formula; space group; system; theory; remark; average volume per atom [Å³ per atom]; measured
Si3GeN4SeO; P1; +1.5% biaxial strain in the (100) plane; DFT (r2SCAN); -; 13.4; -
SnSi2Ge3; Imm2; -0.5% uniaxial strain along [001]; DFT (r2SCAN); -; 23.4; -
AuBiCl4; Cmmm; at 1.5 GPa; r2SCAN+D3(BJ); -; 27.2; -
Ba2CuTeO6; I4/mmm; -; MACE-MPA-0 (machine-learned potential); doubtful: it relaxed to a cell whose proportions differ from the given one's by over 8%; 14.5; Ba2CuTeO6 (I4/m): volume 13.50 Å³/atom (diffraction)
WMoS3Se; P3m1; -1.5% biaxial strain in the (0001) plane; GFN1-xTB (tight binding); doubtful: it relaxed to a cell whose proportions differ from the given one's by over 8%; 17.3; -
double perovskite Cs2AgAsCl6; Fm-3m; -; LAK; -; 29.2; -
Co3Fe; P4/mmm; -; DFT (PBE); not the ground state; 10.9; -
CoCu; Cmmm; -; EAM (force field); -; 11.7; -
α-MoSi2; I4/mmm; -0.8% uniaxial strain along [110]; PET-OMAD-S (machine-learned potential); -; 13.2; unstrained MoSi2 (I4/mmm): volume 13.42 Å³/atom (diffraction)
SnReTe4; P-6m2; -; rev-vdW-DF2; -; 28.3; -
VSi2; I4/mmm; -; DFT (PBE); -; 12.8; VSi2 (P6422): volume 12.82 Å³/atom (diffraction)
Hf2TiTaN4; P2/m; -; DFT (PBE); -; 11.0; -
NaPt3Al; P6/mmm; -; DFT (PBE); -; 17.6; -
Zn3SiO5; P4/nmm; +0.5% biaxial strain in the (001) plane; DFT (PBE); -; 11.1; -
TiN; -; -1.5% uniaxial strain along [001]; DFT (PBEsol); -; 9.2; unstrained TiN (Fm-3m): volume 9.51 Å³/atom (diffraction)
ceria (CeO2); Fm-3m; -2% biaxial strain in the (111) plane; SevenNet-0 (machine-learned potential); -; 13.4; unstrained CeO2 (Fm-3m): volume 13.19 Å³/atom (295 K, diffraction)